Computed values

HISS+SOC run on Bi1 S3 Sc1 in P21/m, (100) surface plane, t_film = 12.2 Å finished: computed band gap E_g = 1.4 eV
HSE run on N1 Ni2 Si2 Sr1 in I4/mmm, La_{Sr}, substituted fraction x = 1/5 finished: average DOS within approximately ±0.4 eV of the Fermi level = 0.256 states/eV per atom
HSEsol run on Ag1 Al1 Au4 Mg2 in R-3m, (11-20) surface plane, t_film = 6.8 Å finished: computed band gap E_g = 0.0 eV
GGA-PBEsol run on As1 Be1 Li1 in P63mc finished: cell volume per atom = 13 Å3/atom [experimental value: As1 Be1 Li1 (P4/nmm): volume 14.57 Å³/atom (diffraction)]